First-principles data

ZnCdTe2 (P3m1) by r²SCAN+D3(BJ) -> G_Hill 18.24 GPa, Young's modulus (Voigt–Reuss–Hill average) 48.32 GPa, elastic constant C11 69.62 GPa, elastic constant C12 34.73 GPa, elastic constant C13 28.56 GPa
Sn5S3Se7 (Cm) by PET-OMAD-S+D3(BJ) (machine-learned potential) (remark: without LO-TO splitting) -> highest Γ-point phonon frequency 290 cm-1
Al4Ni2W3 (C222), at 7.5 GPa by DFT-PBEsol -> maximum first-shell W–neighbour separation r_max 3.082 Å, ΔV/V_0 -3.568 %
Pb2SiGe3 (Cm) by DFT (LDA) -> DOS within ~0.2 eV of E_F 0.062 states/eV per atom
SnZrSr2O6 (Fm-3m) by rigid-ion Morse (force field) -> lowest zone-centre optic mode frequency (negative when imaginary) -119.0 cm-1
Pb2TeS (R-3m) by DFT-PBEsol -> ρ 8.128 g cm⁻³, avg. NN distance r_NN 3.033 Å, lattice parameter along the a axis 4.363 Å, c-axis length 21.34 Å, average nearest-neighbor distance at the 6-coordinate Pb site 3.087 Å
Al2BiTiO6 (R3) by DFT-PBEsol -> largest atomic spin magnetic moment 0.804 Bohr magnetons
GeSi2 (I-4m2) by GFN1-xTB (tight binding) -> directional harmonic mean hole mass ⟨1/m_h*⟩⁻¹ 0.245 mₑ
In3CaNaP4 (P-43m) by DFT-PBE (remark: without LO-TO splitting) -> highest Γ-point phonon frequency 350 cm-1
FeBrCl, free-standing 2D crystal, on the lattice of CuBrCl by DFT-PBE -> work function φ 5.39 eV
baddeleyite-type TiO2 (P21/c) by HSEsol -> theoretical energy band gap 3.66 eV; vs observed: TiO2 (TiO2(B)): band gap = 3.0 eV (n-type)
ScGe (Cmcm) by PET-OMat-S (machine-learned potential) -> heat of formation -0.83 eV per atom
GeSiN2O (P1), P1 order with 64% unlike pairs by PBEsol+D3(BJ) (remark: doubtful: it includes the strain energy of another functional's geometry) -> heat of formation -1.27 eV per atom
Cs2Ge2Br3I3 (Cm) by GLLB-SC -> directional harmonic mean hole mass ⟨1/m_h*⟩⁻¹ 0.072 mₑ
FeVSb (F-43m) by DFT-PBEsol -> ρ 8.102 g cm⁻³, avg. NN distance r_NN 2.478 Å, lattice parameter along the a axis 5.722 Å, average nearest-neighbor distance at the 4-coordinate V site 2.478 Å; vs observed: a = 5.823 Å (MgAgAs type (half-Heusler))
HfSi2O6 (C222), on the lattice of GeSi2O6 by DFT-PBE -> avg. NN distance r_NN 1.629 Å, average nearest-neighbor distance at the 4-coordinate Hf site 1.915 Å
Al2TiLuO6 (P4/mmm) by r²SCAN+rVV10 -> magnetic moment per atom 0.10 μ_B/atom
AlF3 (Pm-3m), +3% uniaxial strain along [001] by DFT-PBE -> strain energy 8.626 meV atom⁻¹, uniaxial stress (+ tensile, − compressive) 7.391 GPa
α-cristobalite SiO2 (P41212), -1% uniaxial strain along [001] by non-SCC DFTB (tight binding) -> atomic volume 13.4 Å3/atom; vs observed: unstrained SiO2 (P41212): volume = 14.27 Å³/atom (296 K, diffraction)
Al3Pt2 (P-3m1) by DFT-PBE -> lattice parameter along the a axis 4.241 Å, c-axis length 5.228 Å, ρ 9.604 g cm⁻³, avg. NN distance r_NN 2.528 Å; vs observed: a = 4.208, c = 5.172 Å (Ni2Al3 type); Al3Pt2 (phase not stated): density = 9.862 g/cm³ (phase stable below 1794 K, X-ray)
Nb2O5 (P21/m), +1.2% uniaxial strain along [100] by PBE+D3(BJ) -> theoretical energy band gap 2.68 eV; vs observed: unstrained Nb2O5 (amorphous): band gap = 3.4 eV
HgBa (Pm-3m), +2% biaxial strain in the (001) plane by PBE+D4 (remark: doubtful) -> strain energy 4.740 meV atom⁻¹
Pb2P2S7 (C2), -1% uniaxial strain along [001] by HSE06@PBE -> theoretical minimum vertical band gap 2.745 eV
cubic AlP, -1% biaxial strain in the (110) plane by DFT-PBE -> atomic volume 20.6 Å3/atom